DFT results

Crystal & Space group & System & Functional & Remark & Magnetic moment [μB/atom] & measured \\
\hline
L10 PdNi & - & - & r2SCAN+rVV10 & - & 0.60 & - \\
TiVO4 (010) & Cmmm & 6.5 Å thick layer & DFT (PBE) & - & 0.17 & - \\
CdMnTe2 & P3m1 & (11-20) surface, 9.0 Å film & r2SCAN meta-GGA & not the ground state & 1.25 & - \\
MnAuZn2 (110) & P4/mmm & 3.9 Å thick layer & DFT-LDA & - & 0.92 & - \\
CoNiSi2 & Pmm2 & (110) surface, 8.6 Å film & DFT-LDA & - & 0.00 & - \\
FeCoO4 & P2/m & two-dimensional (2D) nanosheet, 2-layer & DFT-LDA & - & 0.50 & - \\
Ca2FeO3Cl & P4/nmm & two-dimensional (2D) nanosheet, 1L & PBE+D3(BJ) & - & 0.60 & - \\
Ni (nickel) & - & (111) facet, 9.9 Å thick layer & DFT (PBE) & - & 0.67 & - \\
CuAu-type NiPt (110) & - & 9.6 Å thick layer & DFT (PBE) & - & 0.55 & - \\
Fe3Cu & Pm-3m & - & DFT-LDA & - & 1.32 & - \\
FeCoPtNi & Pm & - & r2SCAN meta-GGA & - & 1.46 & Fe0.25Co0.25Ni0.25Pt0.25 (alloy, Fm-3m): saturation moment per atom = 1.456 μB (50 K, isothermal magnetization curve) \\
PtNi2 & Immm & (001) surface, 15.5 Å film & DFT (PBEsol) & - & 0.58 & - \\
rocksalt nickel oxide & - & - & DFT (PBE) & not the ground state; doubtful & 0.88 & - \\
CoPtAl2 (110) & P4/mmm & 4.2 Å thick layer & DFT-LDA & - & 0.00 & - \\
FeB (iron monoboride) & - & film with its surfaces parallel to the (001) planes, ≈8-Å-thick layer & r2SCAN meta-GGA & - & 1.03 & - \\
NiAs-type chromium antimonide & P63/mmc & - & r2SCAN meta-GGA & - & 1.54 & - \\
MnFe5 & P2/m & - & DFT-LDA & - & 1.80 & - \\
Fe2Ni & P-3m1 & - & DFT (PBE) & - & 1.87 & - \\
CaCoNiP2 & I-4m2 & - & DFT (PBEsol) & - & 0.13 & - \\
α-Sr2CrO4 (001) & - & 18.8 Å thick layer & DFT (PBE) & - & 0.28 & - \\
CoCu (11-20) & R-3m & 8.6 Å thick layer & DFT-LDA & - & 0.78 & - \\
MnNiZn2 & P4/mmm & - & DFT-LDA & - & 0.61 & - \\
CoPt2Cu (110) & Pmmm & 4.3 Å thick layer & revPBE & - & 0.71 & - \\
MgMnGe & - & film with its surfaces parallel to the (001) planes, ≈13-Å-thick layer & r2SCAN meta-GGA & - & 0.88 & - \\
rocksalt manganese(II) oxide & - & - & DFT (PBE) & not the ground state & 2.38 & - \\
Co (cobalt) & - & film with its surfaces parallel to the (110) planes, thickness of about 8 Å, with substitution of the outermost Co by Ir & r2SCAN meta-GGA & - & 1.47 & - \\
Cu2Sb-type manganese aluminum germanide (001) & P4/nmm & 11.7 Å thick layer & DFT (PBEsol) & - & 0.70 & - \\
VAsBr & P3m1 & sheet, 3 layers & PBE+D3(BJ) & - & 0.21 & - \\
MnS (manganese sulfide) & Fm-3m & - & LDA (VWN) & not the ground state & 2.00 & - \\
MnFeTe2 (11-20) & P-3m1 & 6.1 Å thick layer & DFT (PBEsol) & - & 1.16 & - \\
Fe4Ni (110) & I4/m & 4.5 Å thick layer & DFT (PBE) & - & 2.47 & - \\
Co2CuAl (001) & C2/c & 4.1 Å thick layer & DFT (PBEsol) & - & 0.64 & - \\